DFT results

- LaRhPdSbAs (P4/nmm): PBEsol density of states within about 0.4 eV of the Fermi energy 0.439 states/eV per atom
- Fe2Hf3Si4 (C2/m), neutral Fe vacancy, 36-atom cell, from the pure elements: PBEsol E$_{form}$ 1.44 eV
- tetragonal Ga$_2$AgLa$_2$ (100) (P4/mbm, No. 127), d$_{slab}$ = 14.2 Å: PBEsol density of states within about 0.2 eV of the Fermi energy 0.958 states/eV per atom
- orthorhombic AlCu$_4$Ti$_3$ (Pmm2, No. 25), $\mathrm{Ni_{Cu}}$ (site 3 of 3), sublattice concentration 1/16: r²SCAN+rVV10 density of states within about 0.4 eV of the Fermi energy 0.652 states/eV per atom
- NaBaAgSnSe4 (I-4), (100) surface, 11.1 Å film: PBEsol theoretical electronic band gap 1.31 eV
- orthorhombic ScLaC (Pmmn, No. 59): r²SCAN theoretical electronic band gap 0.00 eV
- tetragonal Al$_4$CuRh$_5$ (P4/mmm, No. 123), $\mathrm{Al_{Cu}}$ (q = 0), 40-atom host supercell, chemical potentials taken from the elemental phases: PBEsol E$_{form}$ -2.58 eV
- cubic MoV$_2$Ti (110) (Fm$\bar{3}$m, No. 225), d$_{slab}$ = 8.6 Å: HSEsol theoretical electronic band gap 0.00 eV
- Cr2B (I4/mcm), (100) surface, 5.1 Å film: PBEsol surface energy 4.57 J m⁻²
- trigonal MgKSbCl$_6$ (P312, No. 149): PBEsol+D3(BJ) (remark: doubtful: it relaxed to a cell whose proportions differ from the given one's by over 8%) E$_f$ -1.79 eV atom⁻¹
- monoclinic Cd$_8$SO$_4$SeTe$_2$ (Pm, No. 6): r²SCAN crystal density 6.208 g/cc, mean nearest-neighbor separation 2.343 Å, a 8.483 Å, lattice constant b 4.168 Å, unit cell dimension c 10.06 Å, interaxial angle β in the conventional cell 90.14 deg
- tetragonal AuRh$_2$Zr$_2$ (100) (P4/mbm, No. 127), d$_{slab}$ = 3.7 Å: r²SCAN work function φ 4.00 eV
- trigonal Nb$_2$Ta$_2$CN (11$\bar{2}$0) (P3m1, No. 156), d$_{slab}$ = 4.7 Å: HISS (remark: doubtful) density of states within about 0.2 eV of the Fermi energy 0.467 states/eV per atom
- tetragonal ZrS (P4/nmm, No. 129): PET-OMAD-S (machine-learned potential) volume per atom 17.2 Å^3/atom; vs experimental value: volume 19.88 Å³/atom (diffraction)
- hexagonal Ta$_4$SrO$_{11}$ (P6$_3$22, No. 182): LDA (remark: doubtful: it includes the strain energy of another functional's geometry) E$_f$ -3.35 eV atom⁻¹
- trigonal InVSbF$_6$ (P3, No. 143), $\mathrm{v_{F}}$ (q = 0) (2-fold site), 27-site supercell: HSE06 theoretical largest eigenvalue gap in the neighborhood of the Fermi level 1.431 eV, theoretical energy gap between occupied and unoccupied states 0.156 eV, net spin magnetisation per cell 8 μ_B, largest local spin magnetic moment μ$_{spin}$ 2.376 μ_B
- monoclinic Au$_3$BaSi (P2$_1$/m, No. 11), $\mathrm{Pb_{Si}}$, sublattice concentration 1/6: N12 density of states within about 0.4 eV of the Fermi energy 0.364 states/eV per atom
- monoclinic Pt$_3$TeS$_2$Se$_3$ (Cm, No. 8): HISS density of states within about 0.4 eV of the Fermi energy 0.061 states/eV per atom
- SrPb2O2Cl2 (C2/m): r²SCAN+rVV10 theoretical largest eigenvalue gap in the neighborhood of the Fermi level 2.758 eV, theoretical energy gap between occupied and unoccupied states 2.758 eV
- tetragonal AuRbC$_2$ (110) (P4/mmm, No. 123), d$_{slab}$ = 15.8 Å: optB88-vdW VBM depth below vacuum 4.95 eV
- hexagonal Sn$_3$Pd$_2$IrLa$_3$ (10$\bar{1}$0) (P$\bar{6}$2m, No. 189), d$_{slab}$ = 6.5 Å: r²SCAN work function φ 2.59 eV
- orthorhombic CuKO$_2$ (100) (Cmcm, No. 63), d$_{slab}$ = 4.5 Å: HSE06 theoretical smallest valence-to-conduction band gap at the same k-point 3.502 eV
- monoclinic CuAuCs$_4$As$_2$ (C2/m, No. 12), $\mathrm{V_{Au}}$ (q = 0), 32-atom host supercell, chemical potentials taken from the elemental phases: WC (remark: doubtful: it includes the strain energy of another functional's geometry) E$_{form}$ 1.41 eV
- TlGaSe2 (I4/mcm): PBEsol theoretical smallest valence-to-conduction band gap at the same k-point 0.256 eV